Simulation summary

According to r²SCANh, M-type hexaferrite SrFe12O19 has a cell volume per atom of 10.7 Å³ per atom. When SrFe12O19 (P63/mmc) is measured, the volume is 10.39 Å³/atom (diffraction).
According to r²SCAN+rVV10, AsS5Br (space group P1) has a cell volume per atom of 26.6 Å³ per atom.
At the r2SCAN level, V3In2C (space group P4132) (remark: the magnetic order is undecided) shows a maximum on-site magnetic moment of 0.79 Bohr magnetons, a saturation magnetisation μ_0M_s of 0.01 T, a magnitude of the spin polarisation P at the Fermi energy of 8 % and an E(lowest non-FM order) − E(FM) of -2 meV per magnetic atom.
According to r²SCAN+rVV10, the (001) surface of Sr2Ca2As2O (space group I4/mmm) has an E_surf of 0.61 J/m^2.
According to r2SCAN, a Sc3Ag4Al4(101) slab (space group Immm) has an E_surf of 1.33 J/m^2.
At the r2SCAN level, TlAsO2 (space group Cc) shows a bulk modulus of 14 GPa.
At the r²SCAN+U level, SrCuF4 (space group I4/mcm) shows a formation enthalpy of -3.08 eV per atom.
According to r2SCAN, MnAu2 (space group I4/mmm) (remark: the magnetic order is undecided) has a net magnetization of 1.40 μB/atom. Measurements on it find a saturation moment per atom of 1.16 μB (in a saturating field, field-induced ferromagnetic state, above 20 kOe).
According to r2SCAN, the (114) surface of La3Pd4Zn4 (space group Immm) has an E_surf of 1.02 J/m^2.
According to r2SCAN, SrAgSF (space group P4/nmm) has a cell volume per atom of 18.8 Å³ per atom.
According to r²SCAN+DMFT at 600 K with a fixed double counting, paramagnetic, perovskite Ti3AlC has a paramagnetic DMFT band gap of 0.0 eV, a mass enhancement m*/m from DFT+DMFT of 1.18, a largest DMFT instantaneous local moment m_inst along the spin quantisation axis of 1.58 Bohr magnetons and a largest long-lived local moment along one axis in paramagnetic DMFT of 0.09 Bohr magnetons.
At the r2SCAN level, the (021) surface of LiAgF3 (space group Cmmm) shows an ionization potential of 6.73 eV.